DFT results

Task: estimate the r2SCAN meta-GGA result for SnKCs2OF5 (I4mm, #107).
Answer: theoretical smallest direct gap 3.637 eV

Task: estimate the rev-vdW-DF2 result for Na4AlGaF10 (C2/m) (+1.8% shear strain between [100] and [010]).
Answer: theoretical band gap 5.79 eV

Task: estimate the HSEsol result for the sodium chromium hydride Na3CrH6 (C2/m, #12).
Answer: electron effective mass 0.65 electron masses

Task: estimate the vdW-DF result for intermetallic MnPtCu2 (P4/mmm, #123) (at a pressure of 2.5 GPa).
Answer: volume 14.0 Å³ per atom

Task: estimate the HSE06 hybrid DFT result for the sodium scandium chloride Na3ScCl6 (R3, #146) (at the lattice parameters of Na3LuCl6).
Answer: mean distance to the nearest neighbour 2.603 Å and mean distance from the Sc site to its 6 nearest neighbours 2.512 Å

Q: What does TM give for CdTl2GeS4 (I-42m, #121)?
A: The volume is 24.0 Å³ per atom.

Q: What does PBEsol+SOC give for intermetallic NpAlGa (P3m1, #156)?
A: The magnetic moment is 1.02 μB per atom.

Q: What does HSE06 hybrid DFT give for Ga4NAs3 (P3m1, #156) (at the lattice parameters of Ga4NP3)?
A: The density of states within about 0.2 eV of the Fermi level is 0.035 states/eV per atom.

Task: estimate the PET-MAD-S 1.6 (machine-learned potential) result for Zn3Mg3SeTe5 (P3m1, #156).
Answer: shear modulus (Hill average) 17.56 GPa, Young's modulus (Hill average) 46.06 GPa, elastic constant C11 65.59 GPa, elastic constant C12 29.17 GPa, elastic constant C13 24.03 GPa and elastic constant C33 81.05 GPa

Task: estimate the r2SCAN+rVV10 result for PtMnSeS3 (Cm, #8).
Answer: magnetic moment 0.50 μB per atom

Q: What does r2SCAN meta-GGA give for TiNiAl (P63/mmc)?
A: The density of states within about 0.2 eV of the Fermi level is 0.754 states/eV per atom.

Q: What does PET-OMat-S (machine-learned potential) give for Ti3C2N (Immm, #71) (remark: without LO-TO splitting)?
A: The highest zone-center phonon is 662 cm⁻¹.

Q: What does GLLB-SC give for Cd3Zn2STe4 (Cm) (at 2 GPa)?
A: The hole mass (harmonic mean over directions) is 0.239 m_e.

Q: What does GGA-PBEsol give for KLiSO4 (I-4, #82)?
A: The volume is 15.7 Å³ per atom.
As measured, KLiSO4 (P63) has a volume of 14.12 Å³/atom (diffraction).

Task: estimate the GW (G0W0@PBE) result for wurtzite MgS (wurtzite starting geometry).
Answer: theoretical smallest direct gap 4.926 eV

Task: estimate the MACE-MPA-0 (machine-learned potential) result for ordered Sn0.5Si6.5C (P-42m, #111).
Answer: formation energy 0.22 eV per atom

Q: What does DFT-LDA give for the titanium cobalt palladium silicide Ti2CoPd2Si4 (P-3m1, #164) (ε_[11-20] = -0.8%, uniaxial)?
A: The density of states within about 0.2 eV of the Fermi level is 0.573 states/eV per atom, the energy relative to the unstrained cell is 0.460 meV/atom and the uniaxial stress, positive in tension is -1.179 GPa.

Task: estimate the r2SCAN meta-GGA result for Ba4Si3O10 (I4/mmm) (remark: doubtful).
Answer: hole mass (harmonic mean over directions) 1.440 m_e

Q: What does HSE06+D3(BJ) give for ordered SnS0.5Se1.5 (P-1, #2)?
A: The theoretical band gap is 1.14 eV.

Task: estimate the rVV10 result for the niobium molybdenum selenide NbMoSe4 (Pm, #6).
Answer: volume 21.9 Å³ per atom

Q: What does r2SCAN meta-GGA give for SiGe (P-6m2) (+1.5% biaxial strain in the (10-10) plane)?
A: The volume is 21.8 Å³ per atom.

Q: What does HSE06+D3 give for ordered BiYTe1.5S1.5 (Pm, #6)?
A: The density is 5.911 g/cm³, the mean distance to the nearest neighbour is 2.792 Å, the lattice constant a is 7.150 Å, the lattice constant b is 4.162 Å, the lattice constant c is 10.28 Å and the β of the conventional cell is 99.29 °.

Q: What does SevenNet-0 (machine-learned potential) give for the ruthenium nickel silicide Ru3NiSi4 (R3, #146)?
A: The lowest optical phonon at the zone centre (negative if imaginary) is 93.45 cm⁻¹.

Task: estimate the GGA-PBEsol result for AlCuSiTe4 (I-4, #82) (remark: doubtful).
Answer: mean electronic relative permittivity 10.93 and long-wavelength refractive index (mean over directions) 3.305